Calculated properties

intermetallic Ti2Co3Ni2Al3 in P4mm, +1.5% strain applied along the [100] axis / r2SCAN / total magnetic moment per atom 0.32 μB per atom
HgMgGe2P4 in I-4, -2.4% strain applied along the [001] axis / r2SCAN / average volume per atom 22.0 Å³/atom
O in P42/mnm, at 6 GPa / sX-LDA / total magnetic moment per atom 1.00 μB per atom
CrPdP (chromium palladium phosphide) in P-62m, parallel spin alignment / PBEsol / cell length a 6.308 Å / unit cell dimension c 3.542 Å / density 7.729 g cm⁻³ / mean nearest-neighbor separation 2.401 Å
Cs3AsO2S2 in Imm2 / PBEsol / electron band mass 0.42 m₀
AgMnSi (silver manganese silicide) in P4/nmm / PBEsol+SOC / total magnetic moment per atom 0.68 μB per atom
Nb3CuFe2 in P4/mmm / PBEsol+DMFT / largest screened d-shell local moment in the paramagnetic phase 1.075 Bohr magnetons / maximum equal-time d-shell moment 1.980 Bohr magnetons / mass enhancement factor 2.314
C10H12Br2CuN4O2 in P-1, P = 2 GPa / r2SCAN+D3(BJ) / cell length a 3.696 Å / cell parameter along the b axis 7.151 Å / unit cell dimension c 11.29 Å / density 2.504 g cm⁻³ / mean nearest-neighbor separation 1.260 Å / smallest first-neighbour distance of copper 2.003 Å [experiment: C10H12Br2CuN4O2 (P-1): a = 3.926, b = 7.471, c = 11.568 Å (single crystal, 123 K, single-crystal X-ray diffraction, on the paper's own axes)]
double perovskite OsCdBa2O6 / MACE-MPA-0 (machine-learned potential) / average volume per atom 15.2 Å³/atom
La2CuAu3Sn4 in P-4m2 / LDA (remark: doubtful: it includes the strain energy of another functional's geometry) / formation energy from the elements -0.61 eV/atom
COS in R3m, ε_biax = +2% in the (10-10) plane, all other strains zero / TASK (remark: doubtful) / harmonic average of the effective mass of holes over crystal directions 5.361 m₀
LiLa2RuO6 (lithium lanthanum ruthenium oxide) in C2/m / HSE06 / theoretical band gap 2.20 eV
C4H12CuN2O6 in C2/c / r2SCAN+D3(BJ) (remark: without LO-TO splitting) / top zone-centre optical mode 3510 cm⁻¹
W3VS4Te4 in Pm / r2SCAN+D3(BJ) / formation energy from the elements -0.52 eV/atom
intermetallic Mn4Pt2CuAg in C222, +3% equibiaxial strain in (001) / HSE06 / theoretical band gap 0.00 eV
intermetallic IrCu7 in P4/mmm, [100], [001] shear strain component = +5.4% / PET-OMat-S (machine-learned potential) / E_strained − E_unstrained 10.03 meV atom⁻¹ / tangential stress 4.889 GPa
InGaO3 (indium gallium oxide) in Cmc21, ε_biax = +2% in the (010) plane, all other strains zero / HSE06+D3 / theoretical direct band gap 3.353 eV / E_strained − E_unstrained 9.247 meV atom⁻¹ / average in-plane stress (tensile positive) 5.883 GPa [experiment: unstrained InGaO3 (β-Ga2O3 type, C2/m): band gap = 3.3 eV (approximate)]
Zr2SrBa3S4Te4 in Amm2 / PBEsol / theoretical band gap 0.00 eV
Cr3Si-type Mo3Si, -3% equibiaxial strain in (001) / r2SCAN (remark: doubtful) / density of electronic states g(E) within roughly 0.2 eV on either side of the Fermi level 0.457 states/eV per atom
Ga2CdZnCu2S6 in P1, +2.4% equibiaxial strain in (001) / GW (G0W0 from PBE) / theoretical direct band gap 0.874 eV
bcc Ga in Im-3m / RPA@r2SCAN / ΔE relative to Pa-3 6.59 meV atom⁻¹
intermetallic Mg2Lu3In in Cmmm, at the lattice parameters of Mg2La3In / PBEsol / density of electronic states g(E) within roughly 0.2 eV on either side of the Fermi level 0.882 states/eV per atom
Lu in P63/mmc / r2SCAN / density of electronic states g(E) within roughly 0.4 eV on either side of the Fermi level 1.466 states/eV per atom
LiAg2Cl3 in Fmmm / PBEsol (remark: doubtful: it relaxed to a cell whose proportions differ from the given one's by over 8%) / strong-absorption onset (α = 10 μm⁻¹) 3.487 eV / reflectivity R(λ = 589 nm) 15.66 % / optical constant n at 589 nm 2.310 / Im(ñ) at 589 nm 0.000 / optical constant n at 193 nm 2.020 / Im(ñ) at 193 nm 0.816